{"compound": "Na₂AgTlBr₃Cl₃", "space_group": "No. 1", "method": "DFT (r2SCAN)", "density [g/cm³]": 4.265, "mean distance to the nearest neighbour [Å]": 2.695, "lattice constant a [Å]": 6.989, "lattice constant b [Å]": 7.101, "lattice constant c [Å]": 7.465, "mean distance from Cl to its 4 nearest neighbours [Å]": 2.801}
{"compound": "BaZn₂Ge₂", "space_group": "No. 139", "observed": "a = 4.533, c = 10.583 Å (powder, X-ray diffraction)", "method": "DFT-PBEsol", "density [g/cm³]": 6.563, "mean distance to the nearest neighbour [Å]": 2.750, "lattice constant a [Å]": 4.498, "lattice constant c [Å]": 10.34, "mean distance from the Zn site to its 4 nearest neighbours [Å]": 2.599}
{"compound": "BaRhCoAs₂", "space_group": "No. 22", "method": "DFT (r2SCAN)", "density [g/cm³]": 7.305, "mean distance to the nearest neighbour [Å]": 2.588, "mean distance from Ba to its 8 nearest neighbours [Å]": 3.396}
{"compound": "Mo₂H", "space_group": "No. 141", "method": "DFT-PBEsol", "density [g/cm³]": 9.720, "mean distance to the nearest neighbour [Å]": 1.997, "lattice constant a [Å]": 6.098, "lattice constant c [Å]": 7.090, "mean distance from the Mo site to its first shell of neighbours [Å]": 1.997}
{"compound": "HfNb2", "space_group": "Cmmm", "method": "DFT (r2SCAN)", "density [g/cm³]": 10.39, "mean distance to the nearest neighbour [Å]": 2.837, "lattice constant a [Å]": 4.818, "lattice constant b [Å]": 14.46, "lattice constant c [Å]": 3.343, "mean distance from the Hf site to its 8 nearest neighbours [Å]": 2.995}
{"compound": "A15 Nb₃Ir", "system": "biaxial ε∥ = +0.5%, (001) plane", "observed": "unstrained Nb3Ir (Pm-3n): density = 11.52 g/cm³", "method": "DFT (r2SCAN)", "density [g/cm³]": 11.37, "mean distance to the nearest neighbour [Å]": 2.655, "shortest distance from Nb to its first shell of neighbours [Å]": 2.568, "longest distance from Nb to its first shell of neighbours [Å]": 3.166, "strain normal to the (001) plane [%]": -0.273}
{"compound": "Pt₃Ag₂", "space_group": "No. 164", "method": "DFT (r2SCAN)", "density [g/cm³]": 16.74, "mean distance to the nearest neighbour [Å]": 2.766, "lattice constant a [Å]": 2.766, "lattice constant c [Å]": 11.99, "mean distance from the Ag site to its 12 nearest neighbours [Å]": 2.823}
{"compound": "Y4SiGe3", "space_group": "Cm", "method": "DFT (r2SCAN)", "density [g/cm³]": 5.558, "mean distance to the nearest neighbour [Å]": 2.787, "lattice constant a [Å]": 8.577, "lattice constant b [Å]": 7.849, "lattice constant c [Å]": 5.755, "β of the conventional cell [°]": 111.9}
{"compound": "Pd2In3", "space_group": "P-3m1", "system": "+1.2% uniaxial strain along [0001]", "method": "DFT (r2SCAN)", "density [g/cm³]": 9.229, "mean distance to the nearest neighbour [Å]": 2.764, "longest distance from In to its first shell of neighbours [Å]": 3.296, "mean transverse strain [%]": -0.382}
{"compound": "In5C3N", "space_group": "P63mc", "method": "DFT (r2SCAN)", "density [g/cm³]": 6.887, "mean distance to the nearest neighbour [Å]": 2.196, "lattice constant a [Å]": 3.706, "lattice constant c [Å]": 25.31, "mean distance from the In site to its first shell of neighbours [Å]": 2.229}
{"compound": "CaZn3O4", "space_group": "R3m", "method": "DFT (r2SCAN)", "density [g/cm³]": 4.771, "mean distance to the nearest neighbour [Å]": 1.988, "lattice constant a [Å]": 3.324, "lattice constant c [Å]": 32.77, "mean distance from the Ca site to its 4 nearest neighbours [Å]": 2.167}
{"compound": "PbGe₂Si₂", "space_group": "No. 44", "method": "DFT (r2SCAN)", "density [g/cm³]": 5.485, "mean distance to the nearest neighbour [Å]": 2.482, "lattice constant a [Å]": 4.099, "lattice constant b [Å]": 4.102, "lattice constant c [Å]": 29.43, "mean distance from the Pb site to its 4 nearest neighbours [Å]": 2.647}
{"compound": "Ag₂NaInI₄", "space_group": "No. 10", "method": "DFT (r2SCAN)", "density [g/cm³]": 5.391, "mean distance to the nearest neighbour [Å]": 3.136, "lattice constant a [Å]": 7.841, "lattice constant b [Å]": 4.506, "lattice constant c [Å]": 7.941, "β of the conventional cell [°]": 109.0}
{"compound": "KPbIrH₆", "space_group": "No. 216", "method": "hybrid DFT (HSE06)", "density [g/cm³]": 6.439, "mean distance to the nearest neighbour [Å]": 1.910, "lattice constant a [Å]": 7.712, "mean distance from the K site to its 12 nearest neighbours [Å]": 2.738}
{"compound": "A15 Nb₃Au", "system": "biaxial ε∥ = -0.5%, (110) plane", "method": "DFT (r2SCAN)", "density [g/cm³]": 11.18, "mean distance to the nearest neighbour [Å]": 2.678, "shortest distance from Nb to its first shell of neighbours [Å]": 2.595, "longest distance from Nb to its first shell of neighbours [Å]": 3.211, "strain normal to the (110) plane [%]": 0.552}
{"compound": "Li₅Ni", "space_group": "No. 189", "method": "DFT (r2SCAN)", "density [g/cm³]": 1.669, "mean distance to the nearest neighbour [Å]": 2.684, "lattice constant a [Å]": 4.881, "lattice constant c [Å]": 4.505, "mean distance from the Ni site to its 12 nearest neighbours [Å]": 2.761}
{"compound": "Ca₃Sn₂PbSe₆", "space_group": "No. 12", "method": "DFT (r2SCAN)", "density [g/cm³]": 5.284, "mean distance to the nearest neighbour [Å]": 2.987, "lattice constant a [Å]": 13.45, "lattice constant b [Å]": 6.009, "lattice constant c [Å]": 8.512, "β of the conventional cell [°]": 108.4}
{"compound": "Hf2TaCu", "space_group": "P4/mmm", "method": "DFT (r2SCAN)", "density [g/cm³]": 13.48, "mean distance to the nearest neighbour [Å]": 2.867, "lattice constant a [Å]": 3.134, "lattice constant c [Å]": 7.544, "mean distance from the Cu site to its 8 nearest neighbours [Å]": 2.822}
{"compound": "Sr2Ge3Al", "space_group": "P-6m2", "method": "DFT (r2SCAN)", "density [g/cm³]": 4.566, "mean distance to the nearest neighbour [Å]": 2.796, "lattice constant a [Å]": 4.360, "lattice constant c [Å]": 9.282, "mean distance from the Ge site to its 3 nearest neighbours [Å]": 2.517}
{"compound": "CaSnSe2", "space_group": "R-3m", "method": "DFT (r2SCAN)", "density [g/cm³]": 4.825, "mean distance to the nearest neighbour [Å]": 2.994, "lattice constant a [Å]": 4.239, "lattice constant c [Å]": 21.01, "mean distance from the Ca site to its 6 nearest neighbours [Å]": 2.979}
{"compound": "Sb₂Te₂Se", "space_group": "No. 71", "method": "DFT (r2SCAN)", "density [g/cm³]": 6.043, "mean distance to the nearest neighbour [Å]": 2.947, "lattice constant a [Å]": 4.151, "lattice constant b [Å]": 6.160, "lattice constant c [Å]": 12.42, "mean distance from the Sb site to its 6 nearest neighbours [Å]": 2.999}
{"compound": "Zr2PdAu3Al2", "space_group": "P3m1", "method": "DFT (r2SCAN)", "density [g/cm³]": 10.70, "mean distance to the nearest neighbour [Å]": 2.691, "lattice constant a [Å]": 4.405, "lattice constant c [Å]": 8.621, "mean distance from the Au site to its 11 nearest neighbours [Å]": 2.852}
{"compound": "MnGa₂Sn₆", "space_group": "No. 189", "method": "DFT (r2SCAN)", "remark": "not the ground state", "density [g/cm³]": 7.064, "mean distance to the nearest neighbour [Å]": 2.873, "lattice constant a [Å]": 7.629, "lattice constant c [Å]": 4.229, "mean distance from the Sn site to its first shell of neighbours [Å]": 3.282}
{"compound": "TiZrCrRu", "space_group": "No. 99", "method": "DFT (r2SCAN)", "density [g/cm³]": 7.562, "mean distance to the nearest neighbour [Å]": 2.717, "lattice constant a [Å]": 3.156, "lattice constant c [Å]": 6.441, "mean distance from the Ti site to its 8 nearest neighbours [Å]": 2.695}
{"compound": "Zr2In2N", "space_group": "R-3m", "method": "DFT (r2SCAN)", "density [g/cm³]": 7.326, "mean distance to the nearest neighbour [Å]": 2.499, "lattice constant a [Å]": 3.299, "lattice constant c [Å]": 30.73, "mean distance from the Zr site to its 3 nearest neighbours [Å]": 2.277}
{"compound": "VNO", "space_group": "No. 14", "method": "DFT-PBEsol", "density [g/cm³]": 5.090, "mean distance to the nearest neighbour [Å]": 1.838, "lattice constant a [Å]": 4.686, "lattice constant b [Å]": 4.673, "lattice constant c [Å]": 4.889, "β of the conventional cell [°]": 99.43}
{"compound": "NaHgSb", "space_group": "No. 129", "method": "DFT (r2SCAN)", "density [g/cm³]": 6.889, "mean distance to the nearest neighbour [Å]": 3.055, "lattice constant a [Å]": 4.741, "lattice constant c [Å]": 7.406, "mean distance from the Hg site to its 4 nearest neighbours [Å]": 2.984}
{"compound": "Ba₂CdO₃", "space_group": "No. 71", "method": "DFT (r2SCAN)", "density [g/cm³]": 6.392, "mean distance to the nearest neighbour [Å]": 2.345, "lattice constant a [Å]": 3.714, "lattice constant b [Å]": 4.389, "lattice constant c [Å]": 13.87, "mean distance from the Ba site to its first shell of neighbours [Å]": 2.617}
{"compound": "SnGeC", "space_group": "No. 156", "method": "DFT-PBEsol", "density [g/cm³]": 5.970, "mean distance to the nearest neighbour [Å]": 2.149, "lattice constant a [Å]": 3.685, "lattice constant c [Å]": 19.24, "mean distance from the C site to its 4 nearest neighbours [Å]": 2.149}
{"compound": "VPd2Cu", "space_group": "P4/mmm", "method": "DFT (r2SCAN)", "density [g/cm³]": 10.01, "mean distance to the nearest neighbour [Å]": 2.653, "lattice constant a [Å]": 2.731, "lattice constant c [Å]": 7.280, "mean distance from the Cu site to its 12 nearest neighbours [Å]": 2.679}
{"compound": "Cu₃MoN₄", "space_group": "No. 31", "method": "DFT (r2SCAN)", "density [g/cm³]": 6.362, "mean distance to the nearest neighbour [Å]": 1.903, "lattice constant a [Å]": 6.212, "lattice constant b [Å]": 5.288, "lattice constant c [Å]": 5.446, "mean distance from the Cu site to its 4 nearest neighbours [Å]": 1.975}
{"compound": "Ta₃ZrTi₂N₆", "space_group": "No. 123", "method": "DFT (r2SCAN)", "density [g/cm³]": 10.70, "mean distance to the nearest neighbour [Å]": 2.133, "lattice constant a [Å]": 3.107, "lattice constant c [Å]": 13.08, "mean distance from the Ta site to its 6 nearest neighbours [Å]": 2.191}